BaCa2RhO5 [Immm]
functional: DFT (r2SCAN)
average volume per atom: 14 Å³/atom

Rb2CoSe2F [P-3m1]
functional: r²SCAN+rVV10
average volume per atom: 22 Å³/atom

BaZnO2 [I-42d]
functional: DFT (r2SCAN)
average volume per atom: 16 Å³/atom
measured: BaZnO2 (P3121): volume = 16.84 Å³/atom (diffraction)

Hf2TeBr6 [C2/m]
functional: r²SCAN+rVV10
average volume per atom: 32 Å³/atom